First-principles data

Q: What does HSE06 give for hexagonal ordered AlSe0.5S0.5 (P6_3mc)?
A: The calculated band gap is 1.93 eV.

Task: estimate the PBE result for monoclinic NiPt3Ge2Si2 (Pm).
Answer: average nearest-neighbor distance at the 10-coordinate Ni site 2.649 angstrom

Q: What does PBEsol give for tetragonal Pt2Ag2AlAs (P4mm) ((100)-plane biaxial strain: +1%, cell clamped out of plane)?
A: The mean density of states in a window of roughly ±0.2 eV centred on E_F is 0.556 states/eV per atom, the strain-induced change in total energy is 2.802 meV/atom and the average in-plane stress (tensile positive) is 2.623 GPa.

Task: estimate the PBEsol result for MoPt (Pmma).
Answer: enthalpy of formation -0.36 eV/atom

Task: estimate the rev-vdW-DF2 result for monoclinic ordered WS0.75Te1.25 (Pm) (+2% uniaxial deformation along [010], cell otherwise fixed).
Answer: mean density of states in a window of roughly ±0.4 eV centred on E_F 0.282 states/eV per atom, strain-induced change in total energy 4.353 meV/atom and uniaxial stress σ (positive in tension) 2.845 GPa

Task: estimate the PBEsol+D3(BJ) result for CsCl-type cesium iodide (Pm-3m) (pressurized to 8 GPa).
Answer: calculated E_g^dir 3.050 eV
When CsI (Pm-3m) at ambient pressure is measured, the band gap is 6.2 eV.

Task: estimate the PBE result for hexagonal ScCo6P4 (P-6m2).
Answer: a 6.496 angstrom and c 3.449 angstrom

Q: What does PBE give for MnCoNi2 (Pmmm) (-3% uniaxial strain along [001])?
A: The net spin moment is 0.00 μB per atom.

Task: estimate the PBE result for orthorhombic TaVO4 (Cmmm) (pressurized to 5 GPa) (remark: doubtful).
Answer: mean density of states in a window of roughly ±0.2 eV centred on E_F 0.495 states/eV per atom

Task: estimate the PBEsol result for tetragonal Y2MnCoPb2 (P-4m2).
Answer: net spin moment 0.71 μB per atom

Task: estimate the PBE result for hexagonal copper(II) sulfide.
Answer: calculated band gap 0.00 eV

Task: estimate the PBE result for orthorhombic Ho3Mn5Au4Cu2 (Pmmn).
Answer: enthalpy of formation -0.14 eV/atom